CdSnS2 [#160]
functional: rev-vdW-DF2
enthalpy of formation: -0.42 eV/atom

ZB gallium monoarsenide, [111] axis strained uniaxially by -1%
functional: bond-order (force field)
remark: without LO-TO splitting
ω_max(Γ): 307 1/cm
measured: unstrained GaAs (F-43m): highest zone-centre phonon = 269 cm⁻¹ (far-infrared ellipsometry)

Li2MgMnPd4 [#166], (0001) biaxial strain, ε = -3.6%
functional: PET-OMat-S (machine-learned potential)
cell volume per atom: 13.9 Å3/atom

hafnium(IV) telluride (HfTe2) [#164]
functional: PBE+D3(BJ)
single-crystal elastic constant C13: 14.03 GPa
single-crystal elastic constant C33: 55.65 GPa
single-crystal elastic constant C44: 22.70 GPa

BAs [P63/mmc]
functional: LDA
cell volume per atom: 17.6 Å3/atom
measured: BAs (F-43m): volume = 13.63 Å³/atom (diffraction)

Ge2SbAlTe5 [#156]
functional: LDA
enthalpy of formation: -0.17 eV/atom

diarsenic triselenide (As2Se3), two-dimensional (2D) nanosheet, uniaxial strain εyy = +2.4%, y in-plane and ⊥ shortest lattice vector
functional: PBE
a-axis lattice constant: 3.764 Å
lattice parameter b: 9.940 Å
average nearest-neighbor distance: 2.520 Å
distance between the outermost atomic planes: 5.705 Å
shortest Se–neighbor distance in the first coordination shell: 2.426 Å
maximum first-shell bond length around selenium: 2.827 Å

V7Ir3Pt18 [#164]
functional: PBE
enthalpy of formation: -0.43 eV/atom

ZnCdGaSc3O8 [#160]
functional: r²SCAN
calculated density: 5.019 g/cc
average nearest-neighbor distance: 2.039 Å
a-axis lattice constant: 6.257 Å
lattice constant c: 14.94 Å
Sc-site bond length averaged over the 6 nearest neighbours: 2.107 Å

Sn5Ge3Si4 [#156], [1-100] axis strained uniaxially by -3%
functional: PET-OMat-S (machine-learned potential)
cell volume per atom: 27.1 Å3/atom

Mo5B2Si T2 phase
functional: PBEsol
cell volume per atom: 12.4 Å3/atom
measured: volume = 12.46 Å³/atom (diffraction)

Zn4TeSSe2 [#156], (0001) biaxial strain, ε = -2%
functional: Stillinger-Weber (force field)
cell volume per atom: 23.2 Å3/atom

nickelous oxide (NiO), two-dimensional (2D) nanosheet
functional: PBEsol
workfunction: 4.97 eV

WMo3Te8 [#6], ε = +2% along [010], all other strain components zero
functional: r2SCAN+rVV10
mean density of states in a window of roughly ±0.4 eV centred on EF: 0.303 states/eV per atom

Mo3Fe3SnGe [#6]
functional: PBE
a-axis lattice constant: 5.495 Å
lattice parameter b: 4.479 Å
lattice constant c: 5.531 Å
calculated density: 9.076 g/cc
average nearest-neighbor distance: 2.600 Å
interaxial angle β in the conventional cell: 119.6 deg

lead monotelluride (PbTe) [#63]
functional: LDA
electron band mass: 0.17 m_e
measured: PbTe (halite, Fm-3m): electron mass = 0.21 m_e (density-of-states)

Pb2HfGeSi2N8 [#8]
functional: GLLB-SC
calculated minimum direct energy gap: 0.546 eV

rock-salt YBi [Fm-3m]
functional: PBE
bulk modulus: 54 GPa

CrSe [F-43m]
functional: PBE
calculated density: 4.440 g/cc
average nearest-neighbor distance: 2.515 Å
a-axis lattice constant: 5.808 Å
shortest Cr–X distance (X any atom): 2.515 Å
measured: CrSe (hexagonal, P63/mmc): density = 6.1 g/cm³ (298 K)

iron diantimonide (FeSb2) [#58]
functional: CHGNet 0.3.0 (machine-learned potential)
cell volume per atom: 20.3 Å3/atom
measured: volume = 20.32 Å³/atom (diffraction)

barium indium tantalate (Ba2InTaO6) [#123], (110) biaxial strain, ε = -1.5%
functional: PBEsol
remark: doubtful
electron band mass: 0.44 m_e

quartz (silicon(IV) oxide) [#154], under an applied pressure of 1.5 GPa
functional: LDA
volume strain εV: -3.883 %

B20 cobalt monosilicide [#198]
functional: PBE
Voigt–Reuss–Hill shear modulus: 117.0 GPa
Hill-averaged Young's modulus: 298.0 GPa
single-crystal elastic constant C11: 368.0 GPa
single-crystal elastic constant C44: 120.9 GPa
S-wave velocity of the polycrystalline material: 4.193 km s⁻¹
Debye characteristic temperature from elastic data: 627.6 K
measured: C11 = 354.3 GPa (single crystal, 6.5 K, sound velocities), C44 = 115.9 GPa (single crystal, 300 K), Debye temperature = 625 K (single crystal, from elastic constants, from measured low-temperature elastic constants)

InGa3Se2S2 [#156], (0001) biaxial strain, ε = +2.4%
functional: PBE+D3(BJ)
strain energy Es: 8.470 meV atom⁻¹
average in-plane normal stress (+ tensile, − compressive): 2.348 GPa

ScCo2 [#227]
functional: PBEsol
wavenumber of the lowest-lying optical phonon at the Brillouin zone centre (negative if imaginary): 159.7 1/cm

wurtzite SiGe [P63mc]
functional: PBE+SOC
energy relative to the Pmm2 phase: 17.14 meV atom⁻¹

HgZnSeTe [#160]
functional: PBEsol
wavenumber of the lowest-lying optical phonon at the Brillouin zone centre (negative if imaginary): 29.61 1/cm

Ge2Bi2Te5 [#8]
functional: PET-MAD-S 1.6 (machine-learned potential)
cell volume per atom: 33.4 Å3/atom

TiSiC2 [P3m1]
functional: r²SCAN
remark: doubtful: it includes the strain energy of another functional's geometry
enthalpy of formation: -0.29 eV/atom

Mg2GaVP4 [#82], (100) biaxial strain, ε = +1%
functional: PBEsol
wavenumber of the lowest-lying optical phonon at the Brillouin zone centre (negative if imaginary): 78.68 1/cm

FeCo5 [#10], sheared by +1.2% between the [010] and [001] axes
functional: EAM (force field)
strain energy Es: 0.124 meV atom⁻¹
tangential stress: 0.543 GPa

FeNiSbCl [P3m1]
functional: PET-OMat-S (machine-learned potential)
single-crystal elastic constant C11: 32.42 GPa
single-crystal elastic constant C12: 21.70 GPa
single-crystal elastic constant C13: 19.19 GPa
single-crystal elastic constant C33: 32.99 GPa
single-crystal elastic constant C44: -50.40 GPa